Formula & Symmetry & measured & Theory & Remark & Result \\
\hline
α-tungsten monoboride & - & a = 3.115, c = 16.92 Å (α-MoB type, tetragonal) & HSE06 & - & lattice constant a 3.121 Å; lattice constant c 16.869 Å \\
marcasite-type FeSe2 & Pnnm & - & PBEsol & - & elastic constant C33 263 GPa; elastic constant C44 76.4 GPa; elastic constant C66 130 GPa \\
demicheleite-(I) (BiSI) & Pnma & volume 29.62 Å³/atom (diffraction) & BEEF-vdW & - & volume 35.6 Å³/atom \\
perovskite sodium manganese trifluoride & - & - & BEEF-vdW & - & spin moment of Mn 4.24 μB \\
huntite-type gadolinium iron borate & - & - & r2SCAN+rVV10 & - & isotropic shear modulus 55.8 GPa; isotropic Young's modulus 152 GPa; isotropic Poisson's ratio 0.362; elastic constant C11 337 GPa; elastic constant C12 196 GPa; elastic constant C13 115 GPa \\
potassium & Im$\bar{3}$m, #229 & volume 71.77 Å³/atom (66 K, diffraction) & optB88-vdW & - & volume 68.8 Å³/atom \\
gray As & R-3m & bulk modulus 63.1 GPa (298 K) & r2SCAN0, Reuss's bound, as under hydrostatic pressure & it relaxed far from the starting structure & bulk modulus 7 GPa \\
NbI5 & P-1 & volume 37.95 Å³/atom (diffraction) & rev-vdW-DF2 & - & volume 37.9 Å³/atom \\
chalcopyrite silver thiogallate & I$\bar{4}$2d, #122 & volume 21.30 Å³/atom (diffraction) & PBEsol & - & volume 21.0 Å³/atom \\
Ni2In-type MnPtGa & - & - & PET-OMat (a learned potential that was trained on PBE), at its own relaxed structure and not DFT's & - & formation energy -0.43 eV/atom \\
willemite (zinc silicate) & - & band gap 5.4 eV (willemite) & HSEsol & - & calculated least direct gap 4.81 eV \\
cubic perovskite potassium niobate & - & KNbO3 (P4mm): volume 12.98 Å³/atom (diffraction) & rVV10 & - & volume 13.2 Å³/atom \\
Heusler Rh2MnGe & Fm-3m & - & r2SCAN0 & - & volume 13.6 Å³/atom \\
CsSbSe$_{2}$ & P2$_{1}$/c, #14 & volume 35.65 Å³/atom (diffraction) & PBEsol & - & volume 34.7 Å³/atom \\
NiSO$_{4}$·H$_{2}$O & C2/c, #15 & - & AM05 & - & calculated band gap 1.23 eV \\
h-lutetium manganite & P6$_{3}$cm, #185 & volume 11.96 Å³/atom (293 K, diffraction) & revPBE+D3 & - & volume 12.0 Å³/atom \\
Hf$_{5}$Sn$_{3}$ & P6$_{3}$/mcm, #193 & - & LDA & - & formation energy -0.46 eV/atom \\
YAuGe & P63mc & Debye temperature 289 K (calorimetric, T^3 term of the low-temperature specific heat) & vdW-DF2 & - & longitudinal speed of sound 3.53 km/s; transverse speed of sound 1.81 km/s; Debye temperature 210 K \\
NaAlGe & P4/nmm, #129 & volume 21.46 Å³/atom (diffraction) & PBEsol & - & volume 21.0 Å³/atom \\
CaCu5-type lanthanum pentanickel & P6/mmm, #191 & a = 5.013, c = 3.984 Å & rev-vdW-DF2 & - & lattice constant a 4.966 Å; lattice constant c 3.956 Å \\
β-FeB & Pnma & bulk modulus 248 GPa (powder, X-ray diffraction in a diamond anvil cell to 24 GPa) & r2SCAN+D4 & - & bulk modulus 243 GPa \\
ErAu$_{2}$ & I4/mmm, #139 & - & AM05 & - & formation energy -0.88 eV/atom \\
lanthanum oxybromide & P4/nmm, #129 & band gap 5.35 eV (powder, diffuse reflectance) & B3LYP & it relaxed far from the starting structure & calculated band gap 6.07 eV \\
body-centered tetragonal indium & - & volume 25.49 Å³/atom (diffraction) & rev-vdW-DF2 & - & volume 26.8 Å³/atom \\